Computed values

Al$_3$B$_5$N$_8$ (No. 25)
functional: DFT-LDA
mean atomic volume: 10.3 Å3/atom

MoB (I41/amd)
functional: DFT-LDA
mean atomic volume: 10.0 Å3/atom
experimental value: volume 10.23 Å³/atom (diffraction)

Ni$_2$CoHfSi$_4$ (No. 6), -0.8% strain applied along the [100] axis
functional: DFT (PBE)
mean atomic volume: 13.7 Å3/atom

ideal beta-cristobalite germanium(IV) oxide (No. 227)
functional: DFT (PBE)
mean atomic volume: 21.5 Å3/atom
experimental value: GeO2 (P42/mnm): volume 9.23 Å³/atom (diffraction)

SnSi$_2$O$_6$ (No. 5), +1% strain applied along the [001] axis
functional: rigid-ion Morse (force field)
mean atomic volume: 14.9 Å3/atom

Ti$_2$ZrBa$_3$O$_9$ (No. 99), (001) biaxial strain, ε = +2.25%
functional: DFT (PBEsol)
mean atomic volume: 13.7 Å3/atom

AuCu3-type In$_3$Sc (No. 221)
functional: DFT (PBE)
mean atomic volume: 23.1 Å3/atom
experimental value: volume 22.18 Å³/atom (diffraction)

HfGeSi$_4$N$_8$ (No. 82), +1% strain applied along the [001] axis
functional: PET-MAD-S 1.6 (machine-learned potential)
mean atomic volume: 10.7 Å3/atom

Zn3Sb2 (Pn-3m)
functional: r2SCAN meta-GGA
mean atomic volume: 24.8 Å3/atom

TaZrSiGe (No. 25), at a pressure of 16 GPa
functional: r2SCAN meta-GGA
mean atomic volume: 15.8 Å3/atom

elemental sulfur (No. 152)
functional: PET-MAD-S 1.6+D3(BJ) (machine-learned potential)
mean atomic volume: 24.9 Å3/atom
experimental value: S (Fddd): volume 25.78 Å³/atom (diffraction)

InScSi$_2$O$_7$ (No. 5)
functional: DFT (PBE)
mean atomic volume: 12.1 Å3/atom